{"formula": "TiCo", "sg": "Pm-3m", "xc": "DFT-PBEsol", "remark": "doubtful", "cell length a [Å]": 2.939, "calculated density [g cm⁻³]": 6.987, "nearest-neighbor distance averaged over all atoms [Å]": 2.545, "minimum distance between any two atoms [Å]": 2.545, "measured": "a = 2.991 Å"}
{"formula": "LiScO2 (lithium scandium oxide)", "sg": "P41212", "case": "(001) face, d_slab = 8.2 Å", "xc": "DFT-HSE06", "ionization potential (IP) [eV]": 5.9}
{"formula": "Ca4Bi2O", "sg": "I4/mmm", "case": "(100) surface, 7.0 Å film", "xc": "DFT-PBEsol", "nearest-neighbor distance averaged over all atoms [Å]": 2.677, "film thickness (nucleus to nucleus) [Å]": 4.978, "minimum distance between any two atoms [Å]": 2.288}
{"formula": "Sc2AgTiN4", "sg": "P-6m2", "case": "neutral Ti on the Ag site, 32 atoms per supercell", "xc": "DFT-PBEsol", "density of states within about 0.4 eV of the Fermi energy [states/eV per atom]": 0.166}
{"formula": "BiSb3Se2Te4", "sg": "Pm", "xc": "PET-OMAD-S+D3(BJ) (machine-learned potential)", "volume [Å³ per atom]": 28}
{"formula": "molybdic anhydride-II", "sg": "P21/m", "case": "two-dimensional crystal, 2 monolayers", "xc": "HSE06@PBE", "ionization potential (IP) [eV]": 9.6, "measured": "MoO3 (Pnma): ionisation energy 9.5 eV"}
{"formula": "ZrGeO4 (zirconium orthogermanate)", "sg": "I41/a", "xc": "HSE06@PBE", "computed minimum direct band gap [eV]": 6.004}
{"formula": "Si2CGe", "sg": "I-42d", "xc": "DFT-r2SCAN", "cell length a [Å]": 4.974, "c lattice constant [Å]": 9.634}
{"formula": "ordered Ga0.5Al0.5N", "sg": "Cm", "case": "neutral Al on the Ga site (site 1 of 3), 48-atom cell, chemical potentials of the pure elements", "xc": "DFT (LDA)", "remark": "doubtful: it includes the strain energy of another functional's geometry", "E_form [eV]": -1.8}
{"formula": "wurtzite aluminium antimonide", "case": "(11-20) face, d_slab = 4.4 Å", "xc": "DFT-PBE", "E_surf [J m-2]": 0.4}
{"formula": "ordered RuGe0.5Si0.5", "sg": "Pmn21", "case": "(100) face, d_slab = 8.9 Å", "xc": "PET-OMAD-S (machine-learned potential)", "E_surf [J m-2]": 2.1}
{"formula": "ordered PtSi0.5Ge0.5", "sg": "Pmc21", "xc": "DFT-PBE", "volume [Å³ per atom]": 16}
{"formula": "CuPt-type In0.5Ga0.5As", "case": "(11-20) face, d_slab = 6.2 Å", "xc": "r2SCAN+D4", "CBM depth below vacuum [eV]": 4.6}
{"formula": "Sc3AlN4", "sg": "R-3m", "xc": "DFT-PBE", "computed bandgap energy [eV]": 0.2}
{"formula": "Nb2RhGa", "sg": "Pmmm", "case": "(110) surface, 4.6 Å film", "xc": "PW91", "work function [eV]": 4.6}
{"formula": "SrCa3Si8", "sg": "C222", "xc": "DFT-PBE", "remark": "doubtful: it includes the strain energy of another functional's geometry", "ΔH_mix relative to SrSi2 (I41/amd) and CaSi2 (I41/amd) [meV per atom]": 4.137}